Computed values

Hf₆NiGa₂ (space group P6̄2m, No. 189) was studied in PET-OMat-S (machine-learned potential) (remark: without LO-TO splitting), where its highest zone-center phonon equals 215 cm⁻¹.
Within MACE-MPA-0 (machine-learned potential), cubic ZrPt₃ ((001) plane strained biaxially by -0.75%) (remark: without LO-TO splitting) is found to have a highest zone-center phonon of 191 cm⁻¹.
Zr₃NiO (space group Cmcm, No. 63) ((001) plane strained biaxially by -1%) was studied in r²SCAN (remark: without LO-TO splitting), where its highest zone-center phonon equals 436 cm⁻¹.
Within HSE, Au₃In (space group I4/mmm, No. 139) (remark: without LO-TO splitting) is found to have a highest zone-center phonon of 134 cm⁻¹.
TiFeCoIn (space group F4̄3m, No. 216) was studied in PET-OMAD-S (machine-learned potential) (remark: without LO-TO splitting), where its highest zone-center phonon equals 246 cm⁻¹.
Within MACE-MPA-0 (machine-learned potential), BaNi2Ga2 (space group C2/m) (remark: without LO-TO splitting) is found to have a highest zone-center phonon of 238 cm⁻¹.
BaVNiP2 (space group I-4m2) (+0.8% biaxial strain in the (110) plane) was studied in GGA-PBEsol (remark: without LO-TO splitting), where its highest zone-center phonon equals 416 cm⁻¹.
Within r²SCAN, MgSe (space group P42/mnm) (+2.25% shear strain between [001] and [110]) (remark: without LO-TO splitting) is found to have a highest zone-center phonon of 316 cm⁻¹.
SrAg₂PbCl₆ (space group R3̄, No. 148) (+0.75% uniaxial strain parallel to [11̄00]) was studied in r²SCAN (remark: without LO-TO splitting), where its highest zone-center phonon equals 227 cm⁻¹.
Within r²SCAN, NaBa₂TaO₅ (space group Immm, No. 71) (remark: without LO-TO splitting) is found to have a highest zone-center phonon of 689 cm⁻¹.
Ga₄C₃ (space group R3̄m, No. 166) ((0001) plane strained biaxially by +1.6%) was studied in HSE (remark: without LO-TO splitting), where its highest zone-center phonon equals 708 cm⁻¹.
LaAu₂ZnAl (space group I4̄m2, No. 119) was studied in PET-OMat-S (machine-learned potential) (remark: without LO-TO splitting), where its highest zone-center phonon equals 231 cm⁻¹.
Ta₆O (space group C2/m, No. 12) was studied in MACE-MPA-0 (machine-learned potential) (remark: without LO-TO splitting), where its highest zone-center phonon equals 534 cm⁻¹.
Within HSE, KLiHgF₆ (space group P312, No. 149) (remark: without LO-TO splitting) is found to have a highest zone-center phonon of 466 cm⁻¹.
Within GGA-PBEsol, BaSr₂MgTe₄ (space group P2/m, No. 10) (remark: without LO-TO splitting) is found to have a highest zone-center phonon of 173 cm⁻¹.
AlCuN (space group P4/nmm) (at 12 GPa) was studied in CHGNet 0.3.0 (machine-learned potential) (remark: without LO-TO splitting), where its highest zone-center phonon equals 634 cm⁻¹.
Cu₂HgGeSe₂Te₂ (space group Fmm2, No. 42) ((010) plane strained biaxially by +0.8%) was studied in PET-OMAD-S (machine-learned potential) (remark: without LO-TO splitting), where its highest zone-center phonon equals 230 cm⁻¹.
Ca₂AgCd (space group Fm3̄m, No. 225) was studied in DFT-LDA (remark: without LO-TO splitting), where its highest zone-center phonon equals 206 cm⁻¹.
Pd₂Cl₅F₃ (space group Cm, No. 8) ((001) plane strained biaxially by -3.6%) was studied in CHGNet 0.3.0 (machine-learned potential) (remark: without LO-TO splitting), where its highest zone-center phonon equals 478 cm⁻¹.
BaCaOSe (space group P6₃mc, No. 186) (constrained to the BaCaOS lattice) was studied in GGA-PBEsol (remark: without LO-TO splitting), where its highest zone-center phonon equals 563 cm⁻¹.
Within rVV10, SbTe₂ (space group C2/m, No. 12) (remark: without LO-TO splitting) is found to have a highest zone-center phonon of 159 cm⁻¹.
Ta6C5 (space group C2/m) (-2% biaxial strain in the (001) plane) was studied in SevenNet-l3i5 (machine-learned potential) (remark: without LO-TO splitting), where its highest zone-center phonon equals 634 cm⁻¹.
Within GGA-PBEsol, Cd2Zn5Te7 (space group R3m) (remark: without LO-TO splitting) is found to have a highest zone-center phonon of 196 cm⁻¹.
Within GFN1-xTB (tight binding), Al₂InP₃ (space group P6₃22, No. 182) ((101̄0) plane strained biaxially by -2.4%) (remark: without LO-TO splitting) is found to have a highest zone-center phonon of 324 cm⁻¹.
Within GGA-PBEsol, CuAl2-type iron digermanide (pressurized to 3 GPa) (remark: without LO-TO splitting) is found to have a highest zone-center phonon of 322 cm⁻¹.
Within PBEsol+SOC, CuI (space group F-43m) (on the lattice of CuAt) (remark: without LO-TO splitting) is found to have a highest zone-center phonon of 96 cm⁻¹. As measured, unstrained CuI (F-43m) has a highest zone-centre phonon of 133 cm⁻¹ (single crystal, 80 K, Raman).
CsAgSeF6 (space group P312) was studied in PET-MAD-S 1.6+D3(BJ) (machine-learned potential) (remark: without LO-TO splitting), where its highest zone-center phonon equals 497 cm⁻¹.
La₃Y₃InGa₂Ge₃ (space group C2, No. 5) ((001) plane strained biaxially by +3%) was studied in PET-OMat-S (machine-learned potential) (remark: without LO-TO splitting), where its highest zone-center phonon equals 174 cm⁻¹.
Within r²SCAN, In5PAsSb3 (space group Imm2) (remark: without LO-TO splitting) is found to have a highest zone-center phonon of 280 cm⁻¹.
Within GGA-PBEsol, TiTa₂Cr (space group P4/mmm, No. 123) (remark: without LO-TO splitting) is found to have a highest zone-center phonon of 249 cm⁻¹.
Within GGA-PBEsol, BaCuSn (space group P6̄m2, No. 187) (remark: without LO-TO splitting) is found to have a highest zone-center phonon of 188 cm⁻¹.
LiSr2CuO4 (space group P4/mmm) was studied in r²SCAN+D4 (remark: without LO-TO splitting), where its highest zone-center phonon equals 601 cm⁻¹.